Computed values

| crystal | space group | system | theory | remark | result | expt. |
|---|---|---|---|---|---|---|
| KBiGe2O6 | No. 121 | on the lattice of KBiHf2O6 | DFT (PBEsol) | - | calculated band gap 0.31 eV | - |
| K2MnPI | No. 46 | spins ferromagnetic | DFT (PBE) | - | calculated band gap 0.34 eV | - |
| Li3Ag | No. 225 | - | DFT (PBE) | - | volume per atom 17.0 Å³/atom | - |
| CdZnSSe | No. 25 | +2% biaxial strain in the (010) plane | DFT (PBE) | - | volume per atom 25.3 Å³/atom | - |
| Li2F | No. 164 | +0.8% uniaxial strain along [11-20] | DFT (PBE) | - | volume per atom 12.3 Å³/atom | - |
| In4Te2SeS | No. 156 | P3m1 order with 12% unlike pairs | PBE+D3(BJ) | - | density 5.498 g/cm^3; avg. NN distance r_NN 2.716 Å; a 4.132 Å; c 33.73 Å | - |
| sodium trisulfide | No. 36 | - | PBE+D3(BJ) | - | volume per atom 20.4 Å³/atom | - |
| CuBi | P63/mmc | +3.6% uniaxial strain along [1-100], other dimensions held | PET-MAD-S 1.6 (machine-learned potential) | - | E_strain 9.423 meV per atom; uniaxial tensile stress (negative in compression) 3.816 GPa | - |
| Mg4YNbO8 | I-4 | - | DFT (PBE) | - | E_form -2.72 eV atom⁻¹ | - |
| In3Au | No. 225 | - | MS2 | - | calculated band gap 0.00 eV | - |
| NbTi3O8 | No. 12 | - | DFT (PBE) | - | a 9.413 Å; b-axis length 5.986 Å; c 4.706 Å; density 4.566 g/cm^3; avg. NN distance r_NN 1.984 Å; conventional unit cell angle β 90.48 deg | - |
| MgHf2O5 | Cmcm | - | DFT (PBEsol) | - | m_e* 0.47 m0 | - |
| Li2InScO4 | No. 164 | - | DFT (PBEsol) | - | E_form -2.31 eV atom⁻¹ | - |
| AlIn5P6 | No. 8 | - | SevenNet-l3i5 (machine-learned potential) | - | Voigt–Reuss–Hill shear modulus 38.41 GPa; E_VRH 95.69 GPa; Poisson's ratio ν_H in the Hill approximation 0.246; H_V (empirical estimate) 5.800 GPa; longitudinal wave velocity of the polycrystalline aggregate 5.165 km/s; v_t (polycrystal) 3.000 km/s | - |
| Ag4VO4 | No. 82 | +1% biaxial strain in the (100) plane | optB88-vdW | doubtful | N(E) within ~0.2 eV of E_F 0.200 states/eV per atom | - |
| ThFe4Al8 | No. 139 | - | DFT (PBEsol) | - | net magnetization 0.39 μ_B/atom | - |
| Sn2S3Se | - | two-dimensional crystal, +6% uniaxial strain along a shortest lattice vector | r2SCAN meta-GGA | - | E_vac − E_VBM 6.94 eV | - |
| EuNi9Ge4 | No. 140 | - | PBE+U | - | a 7.972 Å; c 11.81 Å | a = 7.957, c = 11.793 Å (CeNi8.5Si4.5 type) |
| Fe3GaBi | R-3m | -1.6% biaxial strain in the (0001) plane | PET-OMat-S (machine-learned potential) | - | volume per atom 15.2 Å³/atom | - |
| Ni6GaSn | No. 187 | +3.6% biaxial strain in the (0001) plane | r2SCAN meta-GGA | doubtful | N(E) within ~0.2 eV of E_F 0.744 states/eV per atom | - |
| HfTiC | No. 160 | -0.5% biaxial strain in the (0001) plane | DFT (PBE) | - | relative change in the (0001) interplanar spacing 0.304 % | - |
| CdHgSTe | No. 160 | - | DFT (PBE) | - | E_form -0.29 eV atom⁻¹ | - |
| Cu3N | Pm-3m | -2.4% uniaxial strain along [001] | DFT (PBEsol) | - | lowest ω_opt(Γ) (< 0 if imaginary) 84.89 cm-1 | - |
| HfZrNi2Si4 | Pm | - | RPBE | - | N(E) within ~0.2 eV of E_F 0.271 states/eV per atom | - |
| HfV5N6 | P-6m2 | - | DFT (PBE) | - | N(E) within ~0.4 eV of E_F 0.410 states/eV per atom | - |
| Li3SrAlTe4 | P-43m | +2% biaxial strain in the (001) plane, other dimensions held | DFT (PBE) | - | m_e* 0.31 m0 | - |
| SnBiSbSe4 | R3m | - | DFT-LDA | - | N(E) within ~0.2 eV of E_F 0.341 states/eV per atom | - |
| Ni2Ti2N3F3 | No. 146 | +2% biaxial strain in the (0001) plane | DFT (PBE) | - | net magnetization 0.40 μ_B/atom | - |
| Cs2Se3 | No. 36 | - | r2SCAN meta-GGA | - | volume per atom 39.2 Å³/atom | volume = 37.86 Å³/atom (diffraction) |
| MgGePBi | R3m | - | DFT (PBE) | - | N(E) within ~0.2 eV of E_F 0.373 states/eV per atom; mean carrier speed at the Fermi energy 7.176 10⁵ m/s | - |
| Fe2PtPd | Pmm2 | - | DFT (PBE) | doubtful: it includes the strain energy of another functional's geometry | E_form -0.11 eV atom⁻¹ | - |
| GeSi3 | No. 160 | -1.2% uniaxial strain along [0001] | PET-OMat-S (machine-learned potential) | - | volume per atom 21.0 Å³/atom | - |